compound, symmetry, case, method, remark, volume [Å³ per atom], measured
GeHfNiSi, Pm, -2.4% isotropic strain within the (001) plane, DFT-PBEsol, -, 14.9, -
F₅Nb, I4/m, -, PBE+D3(BJ), -, 14.6, F5Nb (C2/m): volume = 14.72 Å³/atom (diffraction)
CdO₂Zn, P3m1, +1.5% isotropic strain within the (0001) plane, DFT-r2SCAN, -, 14.3, -
In, R-3m, -, MACE-MPA-0 (machine-learned potential), -, 27.3, In (I4/mmm): volume = 25.49 Å³/atom (diffraction)
GeGa2Te4, I-4m2, -, PET-MAD-S 1.6 (machine-learned potential), -, 27.8, -
andalusite (Al₂O₅Si), -, -0.75% isotropic strain within the (001) plane, rigid-ion Morse (force field), -, 10.4, unstrained Al2O5Si (Pnnm): volume = 10.69 Å³/atom (diffraction)
Ba2MnNiO6, P4/mmm, -, MACE-MPA-0 (machine-learned potential), -, 13.1, -
LiNRu, P6₃mc, +1.6% isotropic strain within the (0001) plane, SevenNet-0 (machine-learned potential), -, 12.7, -
NaKTaNbO6, R3, -, MACE-MPA-0 (machine-learned potential), -, 14.7, -
CrMo₂N₄Ta, P3m1, -, DFT (LDA), doubtful, 9.5, -
AgNaO, I4/mmm, -, PBE+D3(BJ), -, 17.2, volume = 17.43 Å³/atom (diffraction)
Al₁₁Ta₂Ti₃, P4mm, +3.6% axial strain in the [100] direction, PET-OMAD-S (machine-learned potential), -, 15.8, -